{"formula": "Li3CoB3O7", "sg": "P-1", "xc": "PBE+U", "lattice constant a [Å]": 3.285, "lattice constant b [Å]": 8.759, "lattice constant c [Å]": 9.651}
{"formula": "Cr3ZnN", "sg": "Pm-3m", "xc": "DFT-PBEsol", "density [g/cm³]": 7.294, "mean distance to the nearest neighbour [Å]": 2.041, "lattice constant a [Å]": 3.770, "mean distance from the Zn site to its 12 nearest neighbours [Å]": 2.666}
{"formula": "HfNi2Si2", "sg": "I4/mmm", "case": "-1.2% biaxial strain in the (001) plane", "xc": "DFT-PBE", "theoretical band gap [eV]": 0.00}
{"formula": "CuSnZn2O4", "sg": "C2/m", "case": "-0.75% biaxial strain in the (001) plane", "xc": "PET-OMat-S (machine-learned potential)", "volume [Å³/atom]": 13.2}
{"formula": "YIn2N3", "sg": "P-3m1", "xc": "DFT-PBEsol", "hole mass (harmonic mean over directions) [m_e]": 0.644}
{"formula": "TiOHCl", "sg": "Pmm2", "xc": "DFT-PBE", "density of states within about 0.2 eV of the Fermi level [states/eV per atom]": 0.329, "mean Fermi velocity [10⁵ m/s]": 2.439, "spin polarisation near the Fermi level [%]": 12.97, "largest spin moment on one atom [μB]": 0.972}
{"formula": "MnWF6", "sg": "R-3", "case": "-0.8% biaxial strain in the (0001) plane", "xc": "PW91", "magnetic moment [μB/atom]": 0.38}
{"formula": "FeRhGe", "sg": "P-62m", "xc": "DFT-r2SCAN", "density of states within about 0.2 eV of the Fermi level [states/eV per atom]": 0.553, "spin polarisation near the Fermi level [%]": -66.74, "largest spin moment on one atom [μB]": 2.985}
{"formula": "BN", "sg": "P-6m2", "observed": "BN (hexagonal (h-BN), P63/mmc): smallest direct gap 6.4 eV (film, 300 K, photocurrent spectroscopy)", "xc": "rVV10", "theoretical smallest direct gap [eV]": 4.428}
{"formula": "Sn4Ge5C", "sg": "R3m", "xc": "PET-MAD-S 1.6 (machine-learned potential)", "shear modulus (Hill average) [GPa]": 20.23, "Young's modulus (Hill average) [GPa]": 54.10, "elastic constant C11 [GPa]": 76.80, "elastic constant C12 [GPa]": 49.23, "elastic constant C13 [GPa]": 32.91, "elastic constant C33 [GPa]": 116.4}
{"formula": "ZnS", "sg": "R3m", "observed": "ZnS (sphalerite, F-43m): band gap 3.54 eV (298 K)", "xc": "DFT-HSE06", "theoretical smallest direct gap [eV]": 3.511}
{"formula": "MnCo7", "sg": "Cmm2", "xc": "DFT-PBE", "magnetic moment [μB/atom]": 1.71}